Computed values

r2SCAN meta-GGA gives cubic TmPt$_3$ in Pm$\bar{3}$m, no. 221 a mean atomic volume of 16.7 Å³/atom. When it is measured, the volume is 16.48 Å³/atom (diffraction). r2SCAN meta-GGA gives LiCrGe$_2$O$_6$ pyroxene a mean atomic volume of 10.8 Å³/atom. When it is measured, the volume is 10.79 Å³/atom (295 K, diffraction). r²SCANh gives CsYTe3O8 in R-3 a mean atomic volume of 17.3 Å³/atom. As measured, it has a volume of 17.48 Å³/atom (298 K, diffraction). DFT (PBEsol) gives antifluorite K2Se in Fm-3m a mean atomic volume of 36.7 Å³/atom. In the lab, it shows a volume of 37.69 Å³/atom (diffraction). HSEsol gives body-centered cubic V a mean atomic volume of 12.9 Å³/atom. When it is measured, the volume is 13.85 Å³/atom (diffraction). HSE06 hybrid DFT gives monoclinic Nb$_3$Se$_5$Cl$_7$ in P2$_1$/m, no. 11 (remark: it relaxed far from the starting structure) a mean atomic volume of 31.0 Å³/atom. In experiments on it, the volume is 24.81 Å³/atom (diffraction). revPBE gives orthorhombic BaHgS$_2$ in Pmc2$_1$, no. 26 a mean atomic volume of 30.1 Å³/atom. In experiments on BaHgS2 (Pmc21), the volume is 27.86 Å³/atom (296 K, diffraction). BEEF-vdW predicts that akimotoite (MgSiO$_3$) in R$\bar{3}$, no. 148 has a mean atomic volume of 9.1 Å³/atom. Experimentally, MgSiO3 (R-3) has a volume of 8.75 Å³/atom (diffraction). r2SCAN meta-GGA predicts that L12 TiRh$_3$ has a mean atomic volume of 13.9 Å³/atom. Experiment gives it a volume of 13.96 Å³/atom (diffraction). vdW-DF-cx gives hexagonal InGaO3 in P63/mmc a mean atomic volume of 11.6 Å³/atom. Measurements on InGaO3 (P63/mmc) find a volume of 11.42 Å³/atom (diffraction). optB88-vdW predicts that tetragonal Bi$_2$O$_2$Se in I4/mmm, no. 139 has a mean atomic volume of 19.0 Å³/atom. Experiment gives it a volume of 18.49 Å³/atom (diffraction). r²SCAN+rVV10 predicts that chalcopyrite AgFeSe$_2$ in I$\bar{4}$2d, no. 122 has a mean atomic volume of 23.6 Å³/atom. OFR2 predicts that IrS2 in Pnma has a mean atomic volume of 16.7 Å³/atom. Experiment gives it a volume of 16.54 Å³/atom (diffraction). PET-OMat (a learned potential that was trained on PBE), at its own relaxed structure and not DFT's predicts that Li3N in P6/mmm has a mean atomic volume of 11.1 Å³/atom. Measurements on it find a volume of 11.36 Å³/atom (diffraction). r²SCAN+U, at 300 K with vibrations gives Mn$_5$Si$_3$O$_{12}$ garnet a mean atomic volume of 10.5 Å³/atom. Experiment gives it a volume of 10.40 Å³/atom (diffraction). DFT (PBE) predicts that tetragonal Cr$_5$B$_3$ in I4/mcm, no. 140 has a mean atomic volume of 9.2 Å³/atom. Measurements on it find a volume of 9.18 Å³/atom (diffraction). HSE06 hybrid DFT predicts that cristobalite-type BPO$_4$ in I$\bar{4}$, no. 82 has a mean atomic volume of 10.7 Å³/atom. When it is measured, the volume is 10.38 Å³/atom (diffraction). optB86b-vdW gives 3R-ZrCl2 in R3m a mean atomic volume of 21.3 Å³/atom. In experiments on it, the volume is 21.33 Å³/atom (diffraction). vdW-DF3-opt2 gives 2H-GaS a mean atomic volume of 21.8 Å³/atom. In experiments on it, the volume is 21.57 Å³/atom (diffraction). r2SCAN meta-GGA gives orthorhombic perovskite TbScO$_3$ a mean atomic volume of 12.3 Å³/atom. In experiments on TbScO3 (Pnma), the volume is 12.39 Å³/atom (diffraction). DFT (PBEsol) predicts that cubic Laves phase ZrMo$_2$ has a mean atomic volume of 17.8 Å³/atom. In the lab, ZrMo2 (Fd-3m) shows a volume of 18.36 Å³/atom (diffraction). vdW-DF3-opt2 gives permingeatite (Cu$_3$SbSe$_4$) a mean atomic volume of 22.9 Å³/atom. When it is measured, the volume is 22.59 Å³/atom (diffraction). DFT (PBEsol) gives B3 BeTe a mean atomic volume of 22.2 Å³/atom. RPBE gives cotunnite-type SrH$_2$ in Pnma, no. 62 a mean atomic volume of 15.6 Å³/atom. As measured, it has a volume of 14.93 Å³/atom (293 K, diffraction).